First-principles data

Calculations on Fe3 Ni6 Pd1 Pt2 (Pmm2, no. 25) with SevenNet-0 (machine-learned potential) (remark: without LO-TO splitting) yield an ω_max(Γ) of 225 1/cm.

Calculations on Fe2CoGe (F-43m) (+2% biaxial strain in the (110) plane, other dimensions held) with MS-B86bl yield a density of states N(E) averaged over approximately E_F ± 0.2 eV of 0.517 states/eV per atom, an average band velocity magnitude at E_F of 3.584 10⁵ m/s, a spin polarization P close to the Fermi level of 14.43 % and a maximum local spin moment of 2.725 μ_B.

Calculations on Ca2 Cr2 O5 (P4/mmm, no. 123) (on the lattice of Ca2Ti2O5) with HSE06 (remark: doubtful) yield a calculated bandgap of 0.89 eV.

With DD-RSH-CAM, we obtain for C5 N4 (R3c, no. 161) a calculated bandgap of 9.68 eV.

Calculations on ZrVSe4 (P2/m) with optPBE-vdW yield a density of states N(E) averaged over approximately E_F ± 0.2 eV of 0.549 states/eV per atom, a spin polarization P close to the Fermi level of 78.50 % and a maximum local spin moment of 1.228 μ_B.

With PBEsol, we obtain for F12 Mn1 Sn1 Tl4 (R-3m, no. 166) (+1% biaxial strain in the (0001) plane) a V/N of 17.3 Å3/atom.

Calculations on Br4 Cs1 In1 K2 (I4/mmm, no. 139) (at 1 GPa) with HSE06 yield a lattice parameter a of 6.755 Å, a lattice parameter c of 13.44 Å, a density ρ of 3.496 g/cm³, an average nearest-neighbor distance of 3.306 Å, a minimum first-shell distance around K of 3.359 Å and a maximum distance from K to its first-shell neighbors of 3.381 Å.

Calculations on CuLaOTe (P4/nmm) (on the lattice of CuInOTe) with HSE06 yield a calculated bandgap of 1.96 eV. As measured, unstrained CuLaOTe (ZrCuSiAs type, P4/nmm) has a band gap of 2.3 eV (direct).

With HSE06, we obtain for K3AlF6 (I4/mmm) an E_form of -3.22 eV/atom. As measured, K3AlF6 (I41/a) has a formation enthalpy of -795 kcal/mol (298 K).

Calculations on Rh4CuZnGa2 (P4/mmm) (P4/mmm order with 67% unlike pairs) with PBEsol yield a V/N of 13.2 Å3/atom.

With r2SCAN, we obtain for MgCdSn2Sb4 (I-4) a V/N of 34.9 Å3/atom.

Calculations on Ag1 As1 Li2 S3 Se1 (Cm, no. 8) (-2.4% biaxial strain in the (100) plane) with PBEsol yield a strain-induced change in total energy of 5.163 meV atom⁻¹ and an average in-plane normal stress (+ tensile, − compressive) of -1.506 GPa.

With PBEsol, we obtain for Au3 Ga1 Mn1 (P21/m, no. 11) a lowest zone-center optical phonon frequency (negative if imaginary) of 34.95 1/cm.

With SevenNet-l3i5 (machine-learned potential), we obtain for WAs2 (tungsten diarsenide) (I4/mcm, no. 140) an isotropic shear modulus μ (Hill approximation) of 52.78 GPa, a Hill-averaged Young's modulus of 142.6 GPa, a stiffness matrix element C11 of 239.5 GPa, a stiffness matrix element C12 of 141.8 GPa, a stiffness matrix element C13 of 108.3 GPa and a stiffness matrix element C33 of 239.0 GPa.

With PET-MAD-S 1.6 (machine-learned potential), we obtain for Bi1 Na1 S8 W2 (C2/m, no. 12) a lowest zone-center optical phonon frequency (negative if imaginary) of -29.46 1/cm.

Calculations on C14H8O2 (P21/c, no. 14) with HSE12 (remark: doubtful) yield a CBM effective mass of 2.35 mₑ.

With PET-OMAD-S (machine-learned potential), we obtain for Sb4 Zr5 (P63/mcm, no. 193) (-2% biaxial strain in the (11-20) plane) a strain-induced change in total energy of 11.71 meV atom⁻¹ and an average in-plane normal stress (+ tensile, − compressive) of -4.532 GPa.

Calculations on K5CuP2 (R-3m) with PBEsol yield a CBM effective mass of 0.25 mₑ.

Calculations on Cs4 Cu1 K1 O2 S1 (P4/mmm, no. 123) with GW (G0W0@r²SCAN) yield a calculated bandgap of 2.05 eV.

Calculations on Cs1 Cu1 Np1 S3 (Cmcm, no. 63) (+3% uniaxial strain along [010]) with CHGNet 0.3.0 (machine-learned potential) yield a V/N of 26.6 Å3/atom. Measurements on unstrained Cs1 Cu1 Np1 S3 (Cmcm) find a volume of 25.55 Å³/atom (100 K, diffraction).

Calculations on Nb3Ni4 (I4/mmm) with MACE-MPA-0 (machine-learned potential) yield a V/N of 14.1 Å3/atom.

With r²SCAN+D3(BJ), we obtain for V2MoSe6 (P1) (Cm order) a density of states N(E) averaged over approximately E_F ± 0.4 eV of 0.407 states/eV per atom and an energy relative to the C2/m ordering of 10.61 meV atom⁻¹.

Calculations on Ca1 Ga2 Mg1 Ni1 (P4/mmm, no. 123) with TASK yield a density of states N(E) averaged over approximately E_F ± 0.2 eV of 0.377 states/eV per atom.

With HSE06, we obtain for As2 Cs5 Cu1 (R-3m, no. 166) a lattice parameter a of 6.252 Å, a lattice parameter c of 28.13 Å, a density ρ of 4.593 g/cm³ and an average nearest-neighbor distance of 3.221 Å.